DFT results

We ran PBEsol on MnBiS$_2$Cl (space group C2/m) and found that its minimum distance from Bi to its nearest neighbors is 2.634 angstrom and its maximum first-shell Bi–neighbour separation r$_{max}$ is 2.940 angstrom.
We ran rev-vdW-DF2 on 2H-WSe$_2$ (space group P6$_3$/mmc) (+1.5% (0001) biaxial strain, out-of-plane dimension fixed) and found that its harmonic average of the effective mass of holes over crystal directions is 0.834 m_0, its E$_{strain}$ is 6.231 meV atom⁻¹ and its avg. in-plane stress (+ = tension) is 3.229 GPa. Measurements on WSe2 (1H monolayer, P63/mmc) find a hole mass of 0.4 m_e (monolayer, doped, scanning SET compressibility).
When La$_2$Si$_2$O$_7$ (space group Fd-3m) is calculated with MACE-MPA-0+D3(BJ) (machine-learned potential), the VRH shear modulus G is 104.1 GPa, the Young's modulus E in the Hill approximation is 267.6 GPa, the elastic modulus C$_{11}$ is 336.0 GPa, the elastic modulus C$_{12}$ is 143.2 GPa and the elastic modulus C$_{44}$ is 109.6 GPa.
When CrSi2 (space group P6422) (+2.4% uniaxial strain along [0001]) is calculated with r2SCAN (remark: without LO-TO splitting), the ω$_{max}$(Γ) is 477 cm⁻¹. When unstrained CrSi2 (P6422) is measured, the highest zone-centre phonon is 456 cm⁻¹ (single crystal, 295 K, circularly polarised Raman).
We ran PET-MAD-S 1.6 (machine-learned potential) on SnSi3Ge4 (space group Amm2) (at 3 GPa) and found that its atomic volume is 22 Å3/atom.
We ran SevenNet-0 (machine-learned potential) on KYHf2O6 (space group Amm2) (remark: without LO-TO splitting) and found that its ω$_{max}$(Γ) is 761 cm⁻¹.
We ran PET-OMat-S (machine-learned potential) on ordered Sc$_{0.4}$Al$_{0.2}$Ga$_{0.4}$N (space group R3m) and found that its atomic volume is 10 Å3/atom.
When wurtzite Si$_{0.5}$Ge$_{0.5}$ ((0001) in-plane biaxial strain of -2.4%) is calculated with HSE06@PBE, the computed band gap is 0.8 eV. Experiment gives Si0.5Ge0.5 (alloy, amorphous) an optical gap of 1.43 eV (film, hydrogenated a-Si,Ge:H, about 50 at.% Ge, magnetron sputtered, Tauc plot).
We ran PBE+D3(BJ) on CdI2-type TiTe$_2$ and found that its atomic volume is 25 Å3/atom. In experiments on it, the volume is 26.76 Å³/atom (diffraction).
When RbLiTe2 (space group P63/mmc) (at 1.5 GPa) is calculated with PBEsol, the atomic volume is 34 Å3/atom.
When ZrN (space group P63/mmc) (on the lattice of NbN) is calculated with PBEsol, the θ$_D$^el is 758.5 K. In experiments on unstrained ZrN (B1, Fm-3m), the Debye temperature is 515 K (calorimetric, computed per mole of metal atoms only, low-temperature specific heat).
When LiTaO$_3$ (space group R-3c) is calculated with SevenNet-0+D3(BJ) (machine-learned potential), the ΔH$_f$ is -2.8 eV/atom. Experiment gives LiTaO3 (rhombohedral, R3c) a formation enthalpy of -1416 kJ/mol (powder, 298 K, oxide melt solution calorimetry with thermochemical cycle).
We ran PBEsol on delafossite CuGaO$_2$ and found that its lowest ω$_{opt}$(Γ) (< 0 if imaginary) is 130.6 cm⁻¹, its mean electronic dielectric constant ε$_∞$ is 5.934 and its directionally averaged long-wavelength refractive index is 2.436.
We ran PBE on ZrFe4P2 (space group P42/mnm) and found that its maximum site-projected spin moment is 1.350 μ_B.
We ran LDA on eta2-AlCu ((001) in-plane biaxial strain of -2.4%) and found that its lattice constant a is 11.56 angstrom, its unit-cell parameter b is 3.926 angstrom, its c lattice constant is 6.838 angstrom, its mass density is 5.815 g cm⁻³, its mean nearest-neighbour distance is 2.399 angstrom and its minimum distance from Al to its nearest neighbors is 2.342 angstrom. Experiment gives unstrained AlCu (η, C2/m) a density of 5.31 g/cm³.
When W$_6$Mo (space group Fmmm) is calculated with PBEsol, the density of states within about 0.2 eV of the Fermi energy is 0.467 states/eV per atom.
We ran PBEsol on ScSr$_2$VO$_6$ (space group P4/mmm) (at 6 GPa) and found that its density of states within about 0.2 eV of the Fermi energy is 0.116 states/eV per atom.
When PtNiAlAs (space group Pmn2$_1$) ((001) in-plane biaxial strain of +0.75%) is calculated with PET-MAD-S 1.6 (machine-learned potential), the atomic volume is 15 Å3/atom.
When In$_3$GaN$_3$As (space group Amm2) is calculated with GFN1-xTB (tight binding), the lowest ω$_{opt}$(Γ) (< 0 if imaginary) is 39.58 cm⁻¹.
When BaSnZr$_2$O$_6$ (space group Pmm2) is calculated with AM05 (remark: doubtful), the harmonic average of the effective mass of holes over crystal directions is 2.306 m_0.
When W$_3$Ag (space group P2/m) ((010) in-plane biaxial strain of +3%) is calculated with r2SCAN, the density of states within about 0.2 eV of the Fermi energy is 0.655 states/eV per atom.
When KScCo2O6 (space group P4/mmm) (on the lattice of KYCo2O6) is calculated with PBEsol, the mean nearest-neighbour distance is 1.997 angstrom and the average Sc-site bond length (12 nearest neighbors) is 2.506 angstrom.
When FeCo (space group R-3m) is calculated with LDA, the magnetization M is 2.1 μ_B/atom. Measurements on FeCo (CuZn type, Pm-3m) find a saturation moment per atom of 2.35 μB (0 K, ordered state).
We ran GW (G0W0 from PBE) on LiNbO$_2$ (space group P6$_3$/mmc) ((0001) in-plane biaxial strain of +0.5%) and found that its computed minimum direct band gap is 2.342 eV.
We ran HSE03 on Li$_2$SrTa$_2$O$_7$ (space group I4/mmm) (+2.4% (001) biaxial strain, out-of-plane dimension fixed) and found that its computed band gap is 3.3 eV. When unstrained Li2SrTa2O7 (I4/mmm) is measured, the band gap is 3.9 eV (powder, diffuse reflectance).
When ordered SnSe$_{0.5}$Te$_{0.5}$ (space group C2/m) is calculated with LDA, the computed band gap is 0.0 eV.
When Ge$_7$C (space group P3m1) ((0001) in-plane biaxial strain of +1.6%) is calculated with PBEsol, the atomic volume is 21 Å3/atom.
We ran rev-vdW-DF2 on γ-ZrH (space group P4$_2$/mmc) and found that its density of states within about 0.2 eV of the Fermi energy is 0.548 states/eV per atom and its avg. Fermi velocity v$_F$ is 3.602 10⁵ m/s.
When 4H-SiC is calculated with PBE (remark: doubtful: it includes the strain energy of another functional's geometry), the ΔH$_f$ is -0.2 eV/atom. In the lab, it shows a formation enthalpy of -66.6 kJ/mol (4H).
When InFeNP (space group Pmm2) is calculated with r2SCAN, the density of states within about 0.2 eV of the Fermi energy is 0.439 states/eV per atom.
When Zr$_5$TiN$_6$ (space group Pmmm) ((001) in-plane biaxial strain of -1%) is calculated with r2SCAN, the atomic volume is 12 Å3/atom.
When AgCuPtSn (space group F-43m) is calculated with r2SCAN, the density of states within about 0.2 eV of the Fermi energy is 0.320 states/eV per atom and the avg. Fermi velocity v$_F$ is 10.36 10⁵ m/s.